{"formula": "LiO", "sg": "No. 187", "case": "neutral Li vacancy (VLi) (site 2 of 2), 48-atom supercell, O-rich conditions", "xc": "r²SCAN", "E_form [eV]": 0.68}
{"formula": "Ag8Sn3", "sg": "C2/m", "case": "Sb substituting for Sn (next to 11 Ag and 1 Sn), 1 in 9", "xc": "GGA-PBEsol", "substitutional energy [eV]": 0.27}
{"formula": "Ga3InAsSb3", "sg": "No. 160", "xc": "GGA-PBEsol", "lowest zone-center optical phonon frequency (negative if imaginary) [cm⁻¹]": 30.63}
{"formula": "Gd2Ni12As7", "sg": "P-6", "xc": "r²SCAN", "electronic DOS in a window of about ±0.4 eV centered on the Fermi energy [states/eV per atom]": 0.565, "spin polarisation near the Fermi level [%]": -4.21, "largest single-site spin moment (m_max) [μ_B]": 7.107}
{"formula": "GaBaLiP2", "sg": "No. 12", "xc": "HSE", "calculated minimum direct band gap [eV]": 1.409}
{"formula": "GaB2N3", "sg": "No. 38", "xc": "rev-vdW-DF2", "cell volume per atom [Å³ per atom]": 10.3}
{"formula": "Ga2InTe3", "sg": "No. 8", "case": "freestanding sheet, 2L", "xc": "PBEsol+D3", "ionization energy [eV]": 4.78}
{"formula": "Y2SrO4", "sg": "No. 227", "measured": "Y2SrO4 (Pnma): band gap 6.1 eV (vacuum-ultraviolet reflectance)", "xc": "r²SCANh", "calculated largest energy gap near the Fermi level [eV]": 5.134, "calculated occupied-unoccupied gap [eV]": 5.134}